WC gives Zn4SeTe3 (space group P-4m2) an electron effective mass of 0.08 m₀. PBE+U gives VRbOF4 (space group #62) a volume of 17 Å^3/atom. PET-OMat-S (machine-learned potential) gives orthorhombic perovskite scandium orthoaluminate (+0.75% biaxial strain in the (010) plane) a volume of 10 Å^3/atom. Experimentally, unstrained ScAlO3 (Pnma) has a volume of 9.30 Å³/atom (283 K, diffraction). mBJ gives BiNbLi2O6 (space group #146) a directionally averaged hole effective mass (harmonic mean) of 3.050 m₀. PBEsol predicts that VHfO4 (space group #4) (spins ferromagnetic) has a largest on-site spin moment of 0.993 μ_B. SevenNet-0 (machine-learned potential) predicts that Pb3Ba (space group #221) (on the lattice of CaPb3) (remark: without LO-TO splitting) has a highest phonon wavenumber at q = 0 (without LO–TO splitting) of 97 cm^-1. B3LYP gives Ge3SSeTe (space group #156) a calculated minimum vertical band gap of 1.613 eV. rev-vdW-DF2 gives arsenic(III) iodide (AsI3) (space group #148) (at 4 GPa) an electron effective mass of 0.31 m₀. rev-vdW-DF2 gives NiAsSe3 (space group C2/m) (-3.6% biaxial strain in the (001) plane) a longest As–neighbour distance in the first coordination sphere of 2.588 Å and an out-of-plane strain normal to (001) of 6.074 %. PBEsol predicts that perovskite lutetium chromite (at 9 GPa) (remark: not the ground state) has a volume of 10 Å^3/atom. PBEsol gives Mo4Ti (space group #166) (at 4 GPa) a calculated band gap of 0.0 eV. HSE06 predicts that a 2D sheet of cadmium(II) selenide (CdSe) has a calculated minimum vertical band gap of 2.186 eV. PBE predicts that ordered Zr0.5Hf0.5O2 (space group #115) (+1% biaxial strain in the (001) plane) has a strain energy of 3.554 meV/atom and a mean in-plane normal stress in the tension-positive convention of 5.303 GPa. PBE predicts that MoLaCdTlO6 (space group #216) has a directionally averaged hole effective mass (harmonic mean) of 1.257 m₀. PBE predicts that ordered Cd0.5Zn0.5GeO3 (space group #146) has a formation enthalpy of -1.5 eV per atom. r2SCAN predicts that ordered Ba0.5Sr0.5HfO3 (space group #225) (on the lattice of BaSrTi2O6) has a calculated band gap of 4.5 eV. PBE+D3(BJ) gives lithium indium sulfide (LiInS2) (space group #47) (remark: doubtful: it includes the strain energy of another functional's geometry) a formation enthalpy of -0.7 eV per atom. PBE gives Tl3Lu (space group #221) a mass per unit volume of 12.17 g/cc, an average nearest-neighbor distance of 3.363 Å, a unit cell dimension a of 4.756 Å and an avg. NN distance at the Tl site (12 neighbors) of 3.363 Å. In the lab, it shows a = 4.653 Å (diffraction). PBE+D3(BJ) predicts that gamma-InSe (space group R3m) has an elastic modulus C33 of 34.07 GPa, an elastic modulus C44 of 10.36 GPa and a Hill-averaged Poisson ratio of 0.267. In experiments on InSe (R3m), the C33 is 36 GPa. r2SCAN predicts that Ta2TiSi6 (space group #21) has a density of electronic states g(E) within roughly 0.2 eV on either side of the Fermi level of 0.220 states/eV per atom. LDA gives MnCoB2 (space group P21/m) a density of electronic states g(E) within roughly 0.2 eV on either side of the Fermi level of 0.733 states/eV per atom, a spin polarization P close to the Fermi level of -34.81 % and a largest on-site spin moment of 1.391 μ_B. RPBE predicts that RuLaBa2O6 (space group #148) (remark: not the ground state) has a largest on-site spin moment of 1.932 μ_B. In the lab, RuLaBa2O6 (P-1) shows an ordered moment of 1.96 μB (powder, for Ru, neutron diffraction). MEAM (force field) gives Ni2CoMn (space group #47) a volume of 11 Å^3/atom. rev-vdW-DF2 gives WAsBr (space group #187) (at 2 GPa) a relative volume variation of -3.302 %. GW (G0W0@PBE) predicts that HfSiC2 (space group #156) has a calculated band gap of 1.3 eV. PBE+D3(BJ) gives ReSSe (space group #187) a frequency of the lowest Γ-point optical mode (negative values denote imaginary frequencies) of 28.77 cm^-1. rev-vdW-DF2 gives ordered Sn2.5Ge0.5C2 (space group #160) (+1.5% biaxial strain in the (0001) plane, other dimensions held) a density of electronic states g(E) within roughly 0.2 eV on either side of the Fermi level of 0.197 states/eV per atom, a strain energy of 3.933 meV/atom and a mean in-plane normal stress in the tension-positive convention of 2.392 GPa. PBEsol gives Sc2InGaO6 (space group R3) (-0.75% uniaxial strain along [11-20]) a calculated minimum vertical band gap of 3.157 eV. optB86b-vdW predicts that GeSi2C3 (space group #12) (remark: doubtful: it includes the strain energy of another functional's geometry) has a formation enthalpy of 0.5 eV per atom. SevenNet-l3i5+D3(BJ) (machine-learned potential) gives Mo2SSe3 (space group P-3m1) a volume of 19 Å^3/atom. PBEsol gives a 2D sheet of MoZrSe4 (+0.5% uniaxial strain in its plane, at right angles to a shortest lattice vector) (remark: doubtful: the cell may not be fully relaxed) a workfunction of 5.7 eV. PBE gives SnSi3O8 (space group P3m1) an electron effective mass of 0.77 m₀.